First-principles data

| Compound | Space group | Case | Method | Remark | Volume per atom [Å³/atom] | measured |
|---|---|---|---|---|---|---|
| TaNb₃As₂P₂ | Cm | - | MACE-MPA-0 (machine-learned potential) | - | 16 | - |
| Ga₂PAs | Pmn2₁ | - | PET-OMat-S (machine-learned potential) | - | 22 | - |
| Hg₂BiCl | R3m | - | revPBE+D3(BJ) | - | 33 | - |
| GaAlP₂ | R3m | -1.5% biaxial strain in the (0001) plane | DFT (PBEsol) | - | 20 | - |
| lutetium sesquisulfide | R3̄c | +2% uniaxial strain along [11-20] | DFT (PBEsol) | - | 23 | - |
| hcp yttrium | P6₃/mmc | - | DFT (r2SCAN) | - | 33 | volume = 33.18 Å³/atom (diffraction) |
| rhodochrosite (manganous carbonate) | R3̄c | -1% biaxial strain in the (10-10) plane | MACE-MPA-0 (machine-learned potential) | - | 11 | unstrained MnCO3 (R-3c): volume = 10.28 Å³/atom (diffraction) |
| ZrTa2C3 | C2/c | - | DFT (LDA) | - | 11 | - |
| LiAgH₂ | Pmn2₁ | - | DFT (LDA) | - | 10 | - |
| GePbCSn | P3m1 | -1.5% biaxial strain in the (0001) plane | PET-OMat-S (machine-learned potential) | - | 24 | - |
| CuSn5O6 | P4mm | - | r²SCAN+D3(BJ) | - | 17 | - |
| copper chromium disulfide | R3m | - | DFT (PBEsol) | - | 16 | volume = 16.20 Å³/atom (4 K, diffraction) |
| cubic niobium(III) nitride | - | - | DFT (r2SCAN) | - | 11 | volume = 10.57 Å³/atom (diffraction) |
| GaB₃N₂As₂ | P3m1 | - | DFT (PBEsol) | - | 11 | - |
| AlNb | P4/mmm | - | DFT (LDA) | - | 16 | - |
| tetragonal lead(II) titanate | - | +1.5% uniaxial strain along [110] | revPBE | - | 15 | unstrained PbTiO3 (P4mm): volume = 12.68 Å³/atom (298 K, diffraction) |
| Ge₅Si₇ | P3m1 | - | GFN1-xTB (tight binding) | - | 23 | - |
| Ni₄GeSi₃ | Pm | at 8 GPa | GFN1-xTB (tight binding) | doubtful: it relaxed to a cell whose proportions differ from the given one's by over 8% | 13 | - |
| Li₂MnFeO₄ | I4̄m2 | - | MACE-MPA-0 (machine-learned potential) | - | 10 | - |
| MgPb | Pmma | - | DFT (PBE) | - | 27 | - |
| YInAlN3 | P3m1 | - | PET-OMAD-S (machine-learned potential) | - | 12 | - |
| Hf₃Zr₃Al₆C₁₀ | P3m1 | - | DFT (r2SCAN) | - | 12 | - |
| NaYC₂O₆ | C2 | -1.6% uniaxial strain along [100] | MACE-MPA-0 (machine-learned potential) | - | 12 | - |
| MgSO | R3 | - | MACE-MPA-0 (machine-learned potential) | - | 14 | - |
| Mo₃Ru₆Ni | P3m1 | +1% uniaxial strain along [1-100] | PET-OMat-S (machine-learned potential) | - | 14 | - |
| B1 barium monosulfide | - | - | MACE-MPA-0 (machine-learned potential) | - | 34 | volume = 32.58 Å³/atom (diffraction) |
| MgSiNSb | P3m1 | +2% uniaxial strain along [0001] | DFT (PBEsol) | - | 20 | - |
| Pb₃HfNb₂O₉ | P4/mmm | at 10 GPa | PET-OMat-S (machine-learned potential) | - | 13 | - |
| Sc2InB2N5 | R-3m | - | DFT (PBEsol) | - | 9 | - |
| Ag₄CuNiGe₂ | Pmm2 | - | MACE-MPA-0 (machine-learned potential) | - | 16 | - |
| Cu6TaVSe8 | P-4m2 | +1% biaxial strain in the (001) plane | MACE-MPA-0 (machine-learned potential) | - | 23 | - |
| SnZn2S3 | P3m1 | - | MACE-MPA-0 (machine-learned potential) | - | 24 | - |